First-principles data

When Br6Cs2Po (Fm-3m) is measured, the volume is 36.87 Å³/atom (diffraction). With PBEsol, we obtain for Br6Cs2Po (No. 225) a volume of 36.6 Å³ per atom. With PBEsol, we obtain for Mg4S2SeTe (No. 123) a formation energy of -1.18 eV per atom. Calculations on FeHf2Ni9 (No. 123) with PBEsol yield a lowest optical phonon at the zone centre (negative if imaginary) of 91.89 cm⁻¹. With r2SCAN, we obtain for Ga6Ta5 (No. 65) a longest distance from Ga to its first shell of neighbours of 2.915 Å. With PBEsol, we obtain for Bi2LiNaSe4 (No. 10) a formation energy of -0.72 eV per atom. Calculations on Br2O4Pb2SnTe (No. 38) with r2SCAN+SOC yield a hole mass (harmonic mean over directions) of 1.130 m_e. With r2SCAN, we obtain for B2Ir3 (No. 74) (uniaxial [001] strain of -1.5%) a volume of 11.7 Å³ per atom. Calculations on Br4I2K2Ti (No. 12) with BEEF-vdW yield a formation energy of -1.53 eV per atom. With HSE06+D3(BJ), we obtain for C6Al2Cl10N2Te4 (P-1) a calculated band gap of 0.83 eV. With HSE06, we obtain for C2N2Te3 (Pnma) (at 1 GPa) a calculated band gap of 2.22 eV. Calculations on Fr2KAlCl6 (Fm-3m) with TPSSh yield an onset of strong absorption (10 per μm) of 7.089 eV, a reflectance at 589 nm of 6.764 %, a refractive index at 589 nm of 1.703, an extinction coefficient at 589 nm of 0.000, a refractive index at 193 nm of 2.029 and an extinction coefficient at 193 nm of 0.074. Calculations on CdCu4S4Se4Si2Zn (No. 1) (uniaxial [010] strain of -0.5%) with PBEsol yield a mean electron effective mass of 0.13 electron masses. With HSE06, we obtain for Ba4MgO5 (No. 87) a volume of 18.7 Å³ per atom. With HSE06, we obtain for SrCaSe4 (P4/nbm) (on the lattice of SrCaTe4) a calculated band gap of 1.57 eV. With PET-MAD-S 1.6 (machine-learned potential), we obtain for Y2ZrIr3 (P4/mmm) (+2% biaxial strain in the (001) plane, other dimensions held) an energy relative to the unstrained cell of 13.85 meV/atom and a mean in-plane stress, positive in tension of 5.542 GPa. With LDA, we obtain for ClCs2I3Sr (No. 71) a calculated band gap of 3.59 eV.